Simulation summary

r2SCAN+rVV10 gives Te5 Th1 in P4/mcc a net magnetic moment of 0.00 μB/atom.
r2SCAN+D4 gives Ag1 I1 in P6_3/mmc a calculated band gap of 1.38 eV. When Ag1 I1 (phase not stated) is measured, the band gap is 2.8 eV (298 K).
r2SCAN, of the electrons alone, at long wavelengths gives NaAu(SO4)2 in P21/c a refractive index of 1.772 and a birefringence of 0.473.
r²SCAN gives O2 Zr1 in P2_1/m a formation energy of -3.72 eV/atom. Measurements on O2 Zr1 (phase not stated) find a formation enthalpy of -1101.3 kJ/mol (298 K).
r²SCAN gives Bi1 Nb2 O8 Y1 in C2 a volume of 12.8 Å³/atom.
r2SCAN with spin-orbit coupling gives Cs4HgTeF4 in P3m1 a spin splitting at the valence edge in r2SCAN of 0.000 meV, a Rashba coefficient of the valence edge in r2SCAN of 0.01 eV Å, a spin splitting at the conduction edge in r2SCAN of 31 meV, a Rashba coefficient of the conduction edge in r2SCAN of 1.44 eV Å and a share of the conduction edge's spins on one axis in r2SCAN of 50 %.
r²SCAN predicts that Ta2Se in P4/nmm has a density of 12.50 g/cm³, an energy above competing phases of 0 meV/atom, a cohesive energy of 6.67 eV/atom and a states at Fermi level of 0.68 per eV per atom.
r2SCAN+rVV10 gives Bi1 S2 Ta1 in P-6m2 a volume of 21.5 Å³/atom.
r2SCAN+rVV10 gives orthorhombic La(CO3)(OH) in P2_12_12_1 a volume of 11.2 Å³/atom.
r²SCAN predicts that F4 Mg1 Ni1 in Cmmm has a volume of 11.0 Å³/atom.
r²SCAN gives As2 Li3 Lu1 in P-3m1 a calculated band gap of 0.47 eV.
PBEsol gives MgAl2Si2 in P-3m1 a phonon-limited resistivity at 300 K along the best direction of 45.18 μΩ cm, a ratio of the highest to the lowest resistivity by direction of 1.06, a phonon-limited resistivity at 77 K by Ziman's formula of 7.25 μΩ cm, a rise of the phonon-limited resistivity with temperature at 300 K of 0.37 % per K, a Drude lifetime of the electrons at 300 K of 12.2 fs and a plasma energy in PBEsol of 2.96 eV.
r2SCAN, quasi-harmonic to first order gives B4 Ir5 Tm2 in Fmmm a mean linear thermal expansion at 300 K by r2SCAN of 6.9 10⁻⁶/K, a mean linear thermal expansion from 300 to 1000 K by r2SCAN of 7.6 10⁻⁶/K, a mean Grüneisen parameter at 300 K by r2SCAN of 1.85 and a thermal pressure coefficient at 300 K by r2SCAN of 4.75 MPa/K.
r2SCAN+rVV10 gives Zr2InN MAX phase a formation energy of -1.27 eV/atom.
PBEsol with the coupling to phonons gives Au2 Ba1 in P6/mmm a Sommerfeld coefficient γ of 2.75 mJ/(mol K²).
PBE predicts that Sc4RuCu in I422 has a volume of 20.0 Å³/atom.
r²SCAN predicts that Au2 Cd1 O4 in I4_1/a has a formation energy of -0.59 eV/atom.
HSE06 predicts that kesterite Cu2ZnGeSe4 has a volume of 22.1 Å³/atom. As measured, Cu2ZnGeSe4 (I-42m) has a volume of 21.73 Å³/atom (diffraction).
r2SCAN+rVV10 predicts that Na1 Rb1 Te1 in P4/nmm has a density of 3.57 g/cm³, an energy above competing phases of -47 meV/atom and a cohesive energy of 2.70 eV/atom.
r²SCAN predicts that NdBO3 in Pnma has a density of 5.74 g/cm³ and an energy above competing phases of -82 meV/atom.
r²SCAN gives In1 Nb1 Ti1 in P6_3/mmc a net magnetic moment of 0.00 μB/atom.
r2SCAN+rVV10 predicts that Cs2 I4 Ni1 in P4/mmm has a net magnetic moment of 0.00 μB/atom.
r²SCAN gives anti-Ruddlesden-Popper Sr4Sb2O an electronic permittivity of 7.19.
linear response in PBEsol predicts that La2N in R-3m has an electron-phonon coupling λ of 0.53.